orthorhombic LaYGe3 (Cmcm) was studied in HISS, where its theoretical band gap equals 0.00 eV.
Within HSE06+D3(BJ), a sheet of VMoNbS6 (Cm) (1 layer) is found to have a theoretical band gap of 0.42 eV.
Within vdW-DF3-opt2, CsRbSrSn2S4 (Cm) is found to have a theoretical band gap of 0.88 eV.
the tetragonal Co3Pt2Al (101) surface (P4/mmm) (10.4 Å thin film) was studied in r²SCAN, where its theoretical band gap equals 0.00 eV.
MgY2Ga2 (P4/mbm) was studied in HISS+SOC, where its theoretical band gap equals 0.00 eV.
The (010) surface of MnFe3Co (Imm2) (3.5 Å film) was studied in HSE06, where its theoretical band gap equals 0.00 eV.
the monoclinic CdZn3S3Te (010) surface (Cm) (4.0 Å thin film) was studied in r²SCAN, where its theoretical band gap equals 3.24 eV.
The (10-10) surface of BaMnP2Se8 (P-3) (10.5 Å film) was studied in PBEsol+DMFT, where its theoretical band gap equals 0.63 eV.
Within HSE06, the orthorhombic Ba2SrAg (010) surface (Pnma) (11.1 Å thin film) is found to have a theoretical band gap of 0.00 eV.
A free-standing 2D crystal of monoclinic In2HfSe3 (P21/m) (2-layer stack) was studied in HSE06, where its theoretical band gap equals 0.79 eV.
Within LDA, Pb2Ti4O9F2 (C2/m) is found to have a theoretical band gap of 2.31 eV. Experiment gives it a band gap of 3.0 eV (powder, UV-visible diffuse reflectance).
Within revM06, tetragonal CsKHgTe (P4222) is found to have a theoretical band gap of 3.61 eV.
Within HSE06, rhombohedral Cr3W3Pt2 (R32) is found to have a theoretical band gap of 0.00 eV.
Within PBEsol, the tetragonal Sc5IrPt4 (101) surface (P4/mmm) (12.8 Å thin film) is found to have a theoretical band gap of 0.00 eV.
Within r²SCAN, the (010) surface of Cd3S2Se (Cc) (10.9 Å film) is found to have a theoretical band gap of 1.75 eV.
Within HSE03, monoclinic Hf4ZrSe8Te2 (Cm) is found to have a theoretical band gap of 0.22 eV.
Within HISS, rhombohedral NaYTl2Cl6 (R-3) is found to have a theoretical band gap of 5.74 eV.
Within HSE06, the tetragonal TiMoCu (100) surface (P4/nmm) (4.7 Å thin film) is found to have a theoretical band gap of 0.00 eV.
the monoclinic LiSeAsS (010) surface (Cm) (10.6 Å thin film) was studied in HSEsol, where its theoretical band gap equals 1.42 eV.
Within HSE06, the tetragonal TaSe4 (110) surface (P4/mcc) (8.3 Å thin film) is found to have a theoretical band gap of 0.00 eV.
monoclinic Ga5Al2N5P2 (Cm) was studied in HSE06, where its theoretical band gap equals 0.92 eV.
A film, in (11-20) orientation, of MgHgI2 (film thickness ~8 Å, plane indexed on the ordered lattice, Cl replacing the outermost I atoms) was studied in HISS, where its theoretical band gap equals 2.56 eV.
the orthorhombic SrSnS2 (100) surface (Pmn21) (10.4 Å thin film) was studied in HSE06, where its theoretical band gap equals 1.02 eV.
Within DD-RSH-CAM, monoclinic Zr2TiSiO8 (Pm) is found to have a theoretical band gap of 5.62 eV.
Within HSE06, orthorhombic NaLiO2 (Cmmm) is found to have a theoretical band gap of 4.40 eV.
Within HSE06, the (101) surface of Fe2PtPdNi2 (P4/mmm) (10.2 Å film) is found to have a theoretical band gap of 0.00 eV.
hexagonal La3IrPd2Sn3 (P-62m) was studied in HSE06, where its theoretical band gap equals 0.00 eV.
rhombohedral TlIn2WO3F3 (R3) was studied in r2SCANh, where its theoretical band gap equals 2.90 eV.
Within HSE06, the monoclinic KBr2 (010) surface (C2/m) (9.8 Å thin film) is found to have a theoretical band gap of 3.32 eV.
Within PBEsol, Ru2Pt3 (R-3m) is found to have a theoretical band gap of 0.00 eV.
Within HSE06, NiWO4 (P21/c) is found to have a theoretical band gap of 1.21 eV. As measured, NiWO4 (wolframite, P2/c) has a band gap of 2.97 eV.
Within r²SCAN, Ga5P3As2 (C2) is found to have a theoretical band gap of 1.74 eV. As measured, GaAs0.4P0.6 (alloy, F-43m) has a band gap of 2.1 eV (300 K).